* WMoN2 [No. 156]: PET-OMat-S (machine-learned potential) (remark: without LO-TO splitting) highest optical phonon frequency at Γ 621 cm-1
* Pt4AgCuIn2 [P4/mmm]: MACE-MPA-0 (machine-learned potential) (remark: without LO-TO splitting) highest optical phonon frequency at Γ 180 cm-1
* InAlAs2 [No. 164]: r²SCAN (remark: without LO-TO splitting) highest optical phonon frequency at Γ 267 cm-1
* CuPt-ordered GaAlAs2, under uniaxial strain of -3% in the [1-100] direction: GFN1-xTB (tight binding) (remark: without LO-TO splitting) highest optical phonon frequency at Γ 335 cm-1
* YScInN3 [No. 156], +3% shear, axes [11-20] and [1-100]: GGA-PBE (remark: without LO-TO splitting) highest optical phonon frequency at Γ 574 cm-1
* rock-salt AgCl [Fm-3m]: DFT-LDA (remark: without LO-TO splitting) highest optical phonon frequency at Γ 132 cm-1; vs observed: highest zone-centre phonon = 119 cm⁻¹ (25 K, far-infrared reflection)
* rock-salt InN, ε = +1.5% along [001], all other strain components zero: r²SCAN (remark: without LO-TO splitting) highest optical phonon frequency at Γ 288 cm-1; vs observed: InN (F-43m): highest zone-centre phonon = 457 cm⁻¹ (film, Raman scattering)
* RuSi2 [No. 225], lattice parameters set to NiSi2 values: SevenNet-0 (machine-learned potential) (remark: without LO-TO splitting) highest optical phonon frequency at Γ 304 cm-1
* InGa3O6 [No. 8]: MACE-MPA-0 (machine-learned potential) (remark: without LO-TO splitting) highest optical phonon frequency at Γ 703 cm-1
* PtNiGeSi [No. 31]: PET-OMat-S (machine-learned potential) (remark: without LO-TO splitting) highest optical phonon frequency at Γ 429 cm-1
* GaAl2As3 [No. 156]: MACE-MPA-0 (machine-learned potential) (remark: without LO-TO splitting) highest optical phonon frequency at Γ 337 cm-1
* hexagonal-diamond Ge [P63/mmc], +1.2% biaxial strain in the (0001) plane: PET-MAD-S 1.6 (machine-learned potential) (remark: without LO-TO splitting) highest optical phonon frequency at Γ 286 cm-1; vs observed: unstrained Ge (4-layer polytype, P63/mmc): highest zone-centre phonon = 299 cm⁻¹ (powder, Raman)
* MgNiO2 [R-3m]: PET-OMat-S (machine-learned potential) (remark: without LO-TO splitting) highest optical phonon frequency at Γ 542 cm-1
* NaLiZrMoO6 [No. 146]: GGA-PBEsol (remark: without LO-TO splitting) highest optical phonon frequency at Γ 875 cm-1
* GaSe, two-dimensional (2D) nanosheet, biaxial in-plane strain ε = +1.2%: GGA-PBEsol (remark: without LO-TO splitting) highest optical phonon frequency at Γ 301 cm-1
* HfPtSi [No. 216]: optB88-vdW (remark: without LO-TO splitting) highest optical phonon frequency at Γ 251 cm-1
* NaBiZr2O6 [No. 99]: GGA-PBE (remark: without LO-TO splitting) highest optical phonon frequency at Γ 758 cm-1
* CaF2 [No. 26]: GGA-PBE (remark: without LO-TO splitting) highest optical phonon frequency at Γ 391 cm-1; vs observed: CaF2 (fluorite, Fm-3m): highest zone-centre phonon = 323 cm⁻¹ (single crystal, 300 K, Raman spectroscopy)
* InGaPAs [No. 156], +2.4% biaxial strain in (0001), no Poisson relaxation: GGA-PBEsol (remark: without LO-TO splitting) highest optical phonon frequency at Γ 304 cm-1
* Sc2InGaO6 [P-3m1]: SevenNet-0 (machine-learned potential) (remark: without LO-TO splitting) highest optical phonon frequency at Γ 609 cm-1
* HfNbC2 [No. 123], +4.5% (001) biaxial strain: r²SCAN (remark: without LO-TO splitting) highest optical phonon frequency at Γ 654 cm-1
* SnSi2O6 [C2], +3% uniaxial strain along [100]: rigid-ion Morse (force field) (remark: without LO-TO splitting) highest optical phonon frequency at Γ 1005 cm-1
* cubic KCdF3 [No. 221]: GGA-PBE (remark: without LO-TO splitting) highest optical phonon frequency at Γ 405 cm-1
* ScGaAlInO6 [No. 146], ε = +1.5% along [0001], all other strain components zero: DFT-LDA (remark: without LO-TO splitting) highest optical phonon frequency at Γ 672 cm-1
* YHg [No. 221], +2% biaxial strain in (001), no Poisson relaxation: GGA-PBEsol (remark: without LO-TO splitting) highest optical phonon frequency at Γ 90 cm-1
* BaTiO3 [Amm2], +2% biaxial strain in the (001) plane: GGA-PBEsol (remark: without LO-TO splitting) highest optical phonon frequency at Γ 498 cm-1; vs observed: unstrained BaTiO3 (Amm2): highest zone-centre phonon = 532 cm⁻¹ (Raman scattering)
* merenskyite (PdTe2): PBE+D3(BJ) (remark: without LO-TO splitting) highest optical phonon frequency at Γ 183 cm-1
* KTlCl2 [P-3m1], on the lattice of KTlBr2: GGA-PBEsol (remark: without LO-TO splitting) highest optical phonon frequency at Γ 131 cm-1
* Cu2CdTiS4 [No. 121], -2.25% (110) biaxial strain: GGA-PBEsol (remark: without LO-TO splitting) highest optical phonon frequency at Γ 423 cm-1
* ThTe2 [No. 62]: r²SCAN (remark: without LO-TO splitting) highest optical phonon frequency at Γ 151 cm-1
* In5B2P4As3 [No. 160]: GFN1-xTB (tight binding) (remark: without LO-TO splitting) highest optical phonon frequency at Γ 584 cm-1
* Cs2SnI6 double perovskite, under uniaxial strain of +1% in the [111] direction: PET-OMat-S (machine-learned potential) (remark: without LO-TO splitting) highest optical phonon frequency at Γ 149 cm-1